Calculated properties

Formula; Space group; Case; Theory; Remark; Result; experimental value
Ru₃Ir; No. 25; -; GGA-PBE; -; density of states within about 0.2 eV of the Fermi level 0.856 states/eV per atom; -
LaYTa₂O₈; No. 3; (010)-plane biaxial strain: -1%; MACE-MPA-0 (machine-learned potential); -; volume 13.3 Å³ per atom; -
CaTiO₃; No. 160; -; PET-OMat-S (machine-learned potential); without LO-TO splitting; highest zone-center phonon 617 cm⁻¹; -
AgTaO₃; No. 167; under uniaxial strain of +1.5% in the [0001] direction; GGA-PBEsol; -; "lattice constant a 5.449 Å; lattice constant c 14.03 Å; density 9.305 g/cm³; mean distance to the nearest neighbour 2.066 Å; shortest distance from Ta to its first shell of neighbours 1.995 Å; longest distance from Ta to its first shell of neighbours 1.995 Å"; unstrained AgTaO3 (perovskite type): density = 9.244 g/cm³ (X-ray cell volume)
InGa3O6; R3; -2.25% uniaxial strain along [0001], other dimensions held; HSE06@PBE; -; calculated smallest direct gap 4.111 eV; In0.5Ga1.5O3 (alloy, monoclinic beta-Ga2O3 type (dominant), C2/m): band gap = 4.55 eV (film)
ordered W₀.₅Mo₀.₅SSe; No. 187; -; PBE+D3(BJ); -; bulk modulus 61 GPa; -
ordered W₀.₅Mo₀.₅S₂; -; 2D sheet, -1.5% in-plane uniaxial strain perpendicular to the shortest lattice vector; GGA-PBE; -; transverse strain in the plane 0.357 %; -
Al; Fm-3m; -; AM05; -; "density of states within about 0.2 eV of the Fermi level 0.413 states/eV per atom; mean Fermi velocity 14.26 10⁵ m/s"; -
BaPbHf₂O₆; No. 123; (001)-plane biaxial strain: -3%; GGA-PBEsol; doubtful; energy relative to the unstrained cell 35.56 meV/atom; -
Au₃Cu₃Sn₅Bi; No. 156; -; PET-OMAD-S (machine-learned potential); -; "shear modulus (Hill average) 27.11 GPa; Young's modulus (Hill average) 73.35 GPa; elastic constant C11 110.2 GPa; elastic constant C12 71.42 GPa; elastic constant C13 60.35 GPa; elastic constant C33 144.2 GPa"; -
rock-salt MnTe; Fm-3m; -; GGA-PBE; not the ground state; "elastic constant C12 16.51 GPa; elastic constant C44 22.73 GPa; largest spin moment on one atom 4.237 μB; Poisson's ratio (Hill average) 0.232; longitudinal speed of sound in a polycrystal 3.647 km/s; transverse speed of sound in a polycrystal 2.154 km/s"; "MnTe (NiAs type, P63/mmc): ordered moment = 5 μB (for Mn); MnTe (hexagonal, P63/mmc): longitudinal speed of sound = 3.42 km/s (82 K, in 40 kOe magnetic field), transverse speed of sound = 1.83 km/s (81 K, in 40 kOe magnetic field)"
Li₃Al₂Bi₂; No. 12; -; PET-MAD-S 1.6 (machine-learned potential); without LO-TO splitting; highest zone-center phonon 387 cm⁻¹; -
PbGe₃Se₄; No. 8; (010)-plane biaxial strain: +2%; GGA-PBEsol; -; volume 24.3 Å³ per atom; -
WGeSi; Cmmm; +2.4% biaxial strain in the (001) plane; GGA-PBE; -; "longest distance from Si to its first shell of neighbours 2.815 Å; strain normal to the (001) plane -0.807 %"; -
ZrSnTe₄; -; 2D sheet; GGA-PBEsol; -; "mean distance to the nearest neighbour 2.893 Å; height between the outermost atoms 3.570 Å; lattice constant a 3.911 Å; lattice constant b 7.141 Å; mean distance from the Te site to its 3 nearest neighbours 2.923 Å"; -
ordered Ta₀.₅Nb₀.₅P₄; No. 123; -; GGA-PBEsol; -; "density 5.311 g/cm³; mean distance to the nearest neighbour 2.294 Å; lattice constant a 5.079 Å; lattice constant c 6.322 Å; mean distance from the P site to its 5 nearest neighbours 2.486 Å"; -
antiperovskite Fe₃GaC; -; spin polarization neglected; GGA-PBEsol; doubtful: it includes the strain energy of another functional's geometry; energy relative to the ferromagnetic start 42.02 meV per Fe atom; -
PbHgSeTe; R3m; -; GGA-PBEsol; -; volume 37.1 Å³ per atom; -
ordered Ge₀.₁₂₅Si₀.₈₇₅; No. 160; (0001)-plane biaxial strain: -1.6%; GGA-PBEsol; doubtful: the gap is so narrow that the bands may be inverted; hole mass (harmonic mean over directions) 0.206 m_e; -
ordered Ta₀.₅Nb₀.₅As₀.₅P₀.₅; No. 44; (010)-plane biaxial strain: -2.4%; SCAN; -; calculated band gap 0.00 eV; -
Cs₂HfVBr₆; No. 164; -; WC; -; "density of states within about 0.2 eV of the Fermi level 0.363 states/eV per atom; spin polarisation near the Fermi level -84.15 %; largest spin moment on one atom 1.685 μB"; -
As₂SiMoO₈; No. 6; -; rev-vdW-DF2; -; mean distance from the Mo site to its 4 nearest neighbours 1.777 Å; -
WMo; Cmme; -2% biaxial strain in the (010) plane; GGA-PBE; -; "density of states within about 0.2 eV of the Fermi level 0.555 states/eV per atom; mean Fermi velocity 7.184 10⁵ m/s; energy relative to the unstrained cell 19.82 meV/atom; mean in-plane stress, positive in tension -10.47 GPa"; -
ordered Zr₀.₅Ti₀.₅N; No. 166; biaxially strained by +1.6% in the (0001) plane, cell otherwise fixed; GGA-PBEsol; -; "mean distance to the nearest neighbour 2.195 Å; shortest distance from Zr to its first shell of neighbours 2.263 Å; longest distance from Zr to its first shell of neighbours 2.263 Å"; -
ordered Sc₀.₅Al₀.₅N; No. 166; -; GGA-PBE; -; volume 10.0 Å³ per atom; -
NiGeAs; No. 216; -; GGA-PBE; -; formation energy -0.11 eV per atom; -
InGa₃C₃; No. 187; -; PW91; doubtful: it includes the strain energy of another functional's geometry; formation energy 0.68 eV per atom; -
K₃Mn₂ZnF₉; No. 123; -; PBE+U; -; volume 15.1 Å³ per atom; -
InGaAlP₃; No. 21; -; r2SCAN+SOC; doubtful: it includes the strain energy of another functional's geometry; energy relative to the Imm2 order 0.641 meV/atom; -
ordered PdGa₀.₅Al₁.₅; No. 42; -; PET-OMat-S (machine-learned potential); -; volume 16.6 Å³ per atom; -
ordered SnSe₁.₂₅S₀.₇₅; No. 156; -; r2SCAN+D3(BJ); doubtful: it includes the strain energy of another functional's geometry; energy relative to the Cm order with 58% unlike pairs 3.416 meV/atom; -
InGaBiCl; No. 156; -; r²SCAN; -; density of states within about 0.2 eV of the Fermi level 0.313 states/eV per atom; -